DFT results

- zinc-blende CuI: r2SCAN bulk modulus K 44 GPa [expt.: bulk modulus = 36.6 GPa (powder, high-pressure neutron diffraction)]
- Cs2Hg6S7 (space group P42nm): rVV10 calculated direct band gap 0.57 eV [expt.: band gap = 1.65 eV]
- K3Ta2AsS11 (space group Cc): revPBE (remark: it relaxed far from the starting structure) calculated direct band gap 1.96 eV [expt.: optical gap = 2.21 eV (powder, electronic absorption spectroscopy)]
- delafossite AgInO2 (space group R-3m): HSE06+D3 calculated E_gap 1.70 eV [expt.: band gap = 2.05 eV (3-layer polytype, powder, diffuse reflectance)]
- CaC2 (space group I4/mmm): OFR2 unit-cell parameter a 3.821 angstrom, c 6.346 angstrom [expt.: a = 3.88, c = 6.37 Å (CaC2 I, tI6)]
- skutterudite IrAs3: optB88-vdW mean atomic volume 19.9 Å³/atom [expt.: volume = 18.97 Å³/atom (diffraction)]
- AlB2-type HfB2 (space group P6/mmm): rVV10 isotropic shear modulus 236 GPa, tensile modulus (isotropic) 540 GPa, Poisson's ratio (polycrystalline average) 0.142, elastic stiffness coefficient c11 589 GPa, elastic stiffness coefficient c12 70.3 GPa, elastic stiffness coefficient c13 129 GPa [expt.: shear modulus = 228 GPa, Young's modulus = 500 GPa (298 K), Poisson's ratio = 0.12 (polycrystal)]
- inverse spinel CoGa2O4 (space group Imma): r2SCAN0 calculated direct band gap 3.98 eV